DFT results

2H-copper indium oxide, +3.6% biaxial strain in the (0001) plane; revPBE+D3(BJ) (remark: without LO-TO splitting); top zone-centre optical mode 686 cm^-1; vs observed: unstrained CuInO2 (3-layer polytype, R-3m): highest zone-centre phonon 678 cm⁻¹ (powder, Raman)
orthorhombic Ge$_2$N$_2$O in Cmc2$_1$; DFT (PBE); Γ-point frequency of the computational cell's topmost phonon branch 856.3 cm^-1
rhombohedral Co$_3$Ni$_4$Pd$_8$Pt in R3m, at 8 GPa; DFT (PBEsol); atomic volume 12.6 A^3/atom
trigonal Al$_4$S$_2$SeTe in P3m1, -0.75% uniaxial strain along [1-100]; HSE06+D3(BJ); calculated lowest direct bandgap 1.864 eV